Benchmark for C2H7N3S (P21/c)

### Volume
| source | value | notes |
|---|---|---|
| r2SCAN+rVV10 | 8.93 Å³/atom | calculated |
| measured | 9.57 Å³/atom | 298 K, diffraction |